First-principles data

Formula; Space group; Functional; V/N [A^3/atom]; experimental value
NbC; P63/mmc; DFT-r2SCAN; 11.2; NbC (Fm-3m): volume = 11.16 Å³/atom (diffraction)
EuAg₇ZnIn₇Te₁₂Se₄; P1, No. 1; r2SCAN+rVV10; 31.6; -